First-principles data

PET-OMat-S (machine-learned potential) predicts that chalcopyrite GaCuS2 has a V/N of 19.1 Å³/atom. In experiments on it, the volume is 18.75 Å³/atom (diffraction).
PBE gives ZnMg3O4 (space group P-3m1) (P-3m1 chemical order, 25% hetero-pairs) a crystallographic density D_x of 3.664 g/cm3, a mean nearest-neighbor separation of 2.027 Å, a length of lattice vector a of 3.510 Å and a unit-cell edge length c of 17.18 Å.
PBE+D3(BJ) predicts that Pt2S2SeTe (space group Cm) (-1% axial strain in the [010] direction) has a maximum distance from S to its first-shell neighbors of 2.491 Å and a ⟨ε_⊥⟩ of 0.425 %.
PBE gives CoPdNi2 (space group R3m) a length of lattice vector a of 2.599 Å, a unit-cell edge length c of 25.00 Å, a crystallographic density D_x of 9.631 g/cm3 and a mean nearest-neighbor separation of 2.503 Å.
PBEsol gives In2AlP2As (space group Imm2) a maximum distance from As to its first-shell neighbors of 2.630 Å.
r2SCAN+D3(BJ) predicts that SnMgO2 (space group P4/nmm) has an electron effective mass of 0.54 m_e.
PBE predicts that Ag6Mo (space group Fm-3m) (-1% axial strain in the [111] direction) has a magnetic moment per atom of 0.58 μ_B/atom.
PET-OMAD-S (machine-learned potential) predicts that NiZrGe2 (space group Pmn21) (biaxial ε_∥ = +1%, (001) plane) has a strain-induced change in total energy of 2.522 meV per atom and an average in-plane stress (tensile positive) of 2.530 GPa.
LDA gives L12 Ir3Hf a DOS within ~0.2 eV of E_F of 0.655 states/eV per atom and a mean magnitude of the group velocity on the Fermi surface of 5.355 10⁵ m/s.
PBE predicts that Zn7SeTe6 (space group R-3m) (on the lattice of Cd7SeTe6) (remark: doubtful) has a DOS within ~0.4 eV of E_F of 0.451 states/eV per atom.
LDA+U predicts that V3HfO8 (space group Pm) has a magnetic moment per atom of 0.25 μ_B/atom.
PBE gives Pb8S2Se3Te3 (space group Pmm2) (+2% strain along [001], no Poisson relaxation) a mean nearest-neighbor separation of 2.968 Å, a shortest Te nearest-neighbour distance of 3.095 Å and a maximum distance from Te to its first-shell neighbors of 3.636 Å.
PBE gives Mg4SeTe3 (space group Cm) (+1.5% biaxial strain in the (001) plane) a strain-induced change in total energy of 2.009 meV per atom and an average in-plane stress (tensile positive) of 0.713 GPa.
PET-OMat-S (machine-learned potential) predicts that TaHf6C4N3 (space group R3m) has a V/N of 12.0 Å³/atom.
SevenNet-l3i5 (machine-learned potential) predicts that Mg6S3Se2Te (space group P4/mmm) (remark: without LO-TO splitting) has a highest-frequency Γ mode without LO–TO splitting of 292 cm⁻¹.
PET-OMat-S (machine-learned potential) gives In7Cu3Ni4 (space group P3m1) (at p = 20 GPa) a V/N of 15.4 Å³/atom.
PBE gives BeCd2S2Se (space group Imm2) an electron effective mass of 0.16 m_e.
PET-OMAD-S+D3(BJ) (machine-learned potential) gives epsilon-InSe (space group P-6m2) (biaxial ε_∥ = +3%, (0001) plane) a strain-induced change in total energy of 11.94 meV per atom and an average in-plane stress (tensile positive) of 2.187 GPa.
PBE gives MnNiAg2 (space group P4/mmm) (on the lattice of MnNiZn2) a magnetic moment per atom of 0.98 μ_B/atom.
r2SCAN predicts that Ni3CoSi8 (space group Pmmm) (under biaxial strain of +1.5% in the (001) plane, other dimensions fixed) has a mean nearest-neighbor separation of 2.319 Å, a shortest Ni nearest-neighbour distance of 2.324 Å and a maximum distance from Ni to its first-shell neighbors of 2.352 Å.
MACE-MPA-0 (machine-learned potential) predicts that Re2S3Se (space group P3m1) (remark: doubtful: it includes the strain energy of another functional's geometry) has a formation energy per atom of -0.24 eV per atom.
PBE+D3(BJ) predicts that W2SSe3 (space group P-6m2) (P-6m2 chemical order, 15% hetero-pairs) has a crystallographic density D_x of 9.168 g/cm3, a mean nearest-neighbor separation of 2.504 Å, a length of lattice vector a of 3.247 Å and a unit-cell edge length c of 25.27 Å.
PBEsol gives MoNbN2 (space group P-3m1) a DOS within ~0.2 eV of E_F of 0.407 states/eV per atom and a mean magnitude of the group velocity on the Fermi surface of 5.940 10⁵ m/s.
vdW-DF-cx gives YLaO3 (space group P3m1) (at p = 10 GPa) a V/N of 13.9 Å³/atom.